First-principles data

pyrite PtN₂; HSE; volume per atom: 9 A^3/atom
Cd4HgSeTe4 (Imm2); GGA-PBEsol; volume per atom: 33 A^3/atom
Zr4Pd4Li3Ag (Imm2); PET-OMat-S (machine-learned potential); volume per atom: 18 A^3/atom
AlGaTe₃ (R32); PET-OMAD-S (machine-learned potential); volume per atom: 27 A^3/atom
ordered Ba₀.₅Ca₀.₅F₂ (I4₁/amd); r2SCANh; volume per atom: 16 A^3/atom
Ba2V3O9 (P21), +1% biaxial strain in the (001) plane; GGA-PBEsol; volume per atom: 15 A^3/atom [experimental value: unstrained Ba2V3O9 (P21): volume 14.70 Å³/atom (diffraction)]
Ag₃Li₃Sb₂O₈ (R3); GGA-PBEsol; volume per atom: 13 A^3/atom
ThOI₂ (Cm); rVV10; volume per atom: 29 A^3/atom
PdRuGe₂ (P4/mmm); HSE; volume per atom: 14 A^3/atom
zinc-blende AlP (F-43m); GGA-PBEsol; volume per atom: 20 A^3/atom
YAsO3 (R3m); GGA-PBEsol; volume per atom: 17 A^3/atom
PbCoNb (F-43m); GGA-PBEsol; volume per atom: 18 A^3/atom
BiNaF₆ (P312); HSE; volume per atom: 16 A^3/atom [experimental value: BiNaF6 (R-3): volume 16.36 Å³/atom (diffraction)]
cubic antiperovskite SnSr₃O; MACE-MPA-0 (machine-learned potential); volume per atom: 27 A^3/atom
ZnAu₂Ni (I-4m2); HSE; volume per atom: 15 A^3/atom
K2HfCl2I4 (C2/m), -2.4% uniaxial strain along [001]; r²SCAN; volume per atom: 37 A^3/atom
ZrHf₂Se₂Te₄ (P3m1), uniaxially strained by +0.8% along [11-20]; r2SCAN+D3(BJ); volume per atom: 29 A^3/atom
BiF₃ (Cmcm); PBEsol+D3(BJ); volume per atom: 13 A^3/atom [experimental value: BiF3 (Fm-3m): volume 12.09 Å³/atom (295 K, diffraction)]
In3B3AlAs7 (R3m); MACE-MPA-0 (machine-learned potential); volume per atom: 22 A^3/atom
SnIrRuIn (Imm2); r²SCAN; volume per atom: 17 A^3/atom
Pt₂Ca₂Mg (Immm); GGA-PBEsol; volume per atom: 22 A^3/atom
Cd₂Au₂YMg (P-3m1); mBEEF; volume per atom: 21 A^3/atom
Ba₅OSe₄ (Immm); GGA-PBEsol; volume per atom: 32 A^3/atom
BiTi₂Zr₂Sb (I4mm); DFT-LDA; volume per atom: 20 A^3/atom
Ag5InO4 (P2/m); GGA-PBEsol; volume per atom: 14 A^3/atom
ordered Ca₂NCl₀.₅I₀.₅ (R-3m), biaxially strained by -1.2% in the (11-20) plane; SevenNet-l3i5 (machine-learned potential); volume per atom: 21 A^3/atom
YFBr₂ (Immm); r2SCAN+D3(BJ); volume per atom: 29 A^3/atom
Al₂ZnLaGe (Fmm2); r²SCAN; volume per atom: 20 A^3/atom
Pd₂Fe₂Cr (I4/mmm); r²SCAN (remark: doubtful); volume per atom: 14 A^3/atom
PbPtYLi (F-43m); DFT-LDA; volume per atom: 19 A^3/atom
AgYSe₂ (P-3m1); GGA-PBEsol; volume per atom: 23 A^3/atom
Sn6Si3Ge (R3m), -0.5% uniaxial strain along [11-20]; HSE; volume per atom: 29 A^3/atom